When Mg$_{3}$Rh$_{2}$Al (Fd$\bar{3}$m, #227) is calculated with DFT-r2SCAN, the bulk modulus is 100 GPa. When tetragonal BiOCl (P4/nmm) is calculated with r²SCAN+rVV10, the calculated excess of a free layer's least direct gap over its band gap is 0.76 eV, the depth of a free layer's highest filled level below the vacuum's is 7.71 eV, the step in the vacuum level across a free layer is 0.00 eV, the calculated excess of a free layer's band gap over the crystal's is 0.21 eV and the net moment of a free layer is 0 μB per nm². We ran DFT-HSE06 on La$_{2}$NbO$_{5}$ (C2/m, #12) and found that its calculated band gap is 1.67 eV. We ran TASK on BaMg$_{6}$O(AsO$_{4}$)$_{4}$ (R$\bar{3}$m, #166) and found that its calculated excess of the least direct gap over the band gap in TASK is 0.06 eV. We ran DFT-r2SCAN on viitaniemiite (NaCaAl(PO$_{4}$)(OH)F$_{2}$) and found that its density is 3.07 g/cm³, its energy above competing phases is -4 meV/atom and its cohesive energy is 5.32 eV/atom. We ran the study of a defect in DD-RSH-CAM (with r²SCAN+rVV10's lattice and size correction) on the Br$_\text{i}$ defect in HoSeBr (Pmmn, #59) (remark: 4f levels left out) and found that its defect's donor level by DD-RSH-CAM, below the conduction-band bottom is 1.98 eV and its defect's acceptor level by DD-RSH-CAM, above the valence-band top is 1.87 eV. We ran the study of doping limits (r²SCAN+rVV10, against HSE06's band edges) on ottemannite Sn$_{2}$S$_{3}$ and found that its n-type doping limit below the conduction-band bottom is -0.08 eV, its p-type doping limit above the valence-band top is -0.07 eV and its higher doping limit is -0.07 eV. We ran r²SCAN+rVV10 on SrInBi (Pnma) and found that its elongation of the equilibrium shape is 1, its flatness of the equilibrium shape is 1.118, its share of the equilibrium shape on its main form of face is 39 %, its mean surface energy of the equilibrium shape is 0.57 J/m², its formation energy of a 5 nm particle is -0.558 eV per atom and its sphericity of the equilibrium shape is 0.93. We ran r²SCANh on tetragonal zircon BiVO4 (I41/amd) and found that its volume is 14.2 Å³ per atom. Experiment gives BiVO4 (I41/amd) a volume of 14.63 Å³/atom (diffraction). We ran DFT-HSE06 on ordered Mg$_{0.5}$Zn$_{0.5}$S (I$\bar{4}$2d, #122) and found that its calculated least direct gap is 3.98 eV. When ScMn2Pt9 (P4/mmm) is calculated with DFT-r2SCAN, the volume is 15.2 Å³ per atom. We ran DFT-r2SCAN on Zr$_{6}$NiTe$_{2}$ (P$\bar{6}$2m, #189) and found that its shear modulus is 67 GPa and its Young's modulus is 169 GPa. When Th$_{4}$OsSe$_{3}$ (P2/c, #13) is calculated with r²SCAN+rVV10, the volume is 26.9 Å³ per atom. When W4GaC2 (Cmcm) is calculated with DFT-r2SCAN, the formation energy is 0.18 eV per atom. We ran r²SCAN, from the Fermi surface on PaFeAl (P$\bar{6}$2m, #189) and found that its mean plasma frequency is 2.56 eV. When Ca$_{3}$MoO$_{6}$ (P2$_{1}$/c, #14) is calculated with the study of doping limits (r²SCAN, against HSE06's band edges), the p-type doping limit above the valence-band top is 1.93 eV and the n-type doping limit below the conduction-band bottom is -0.25 eV.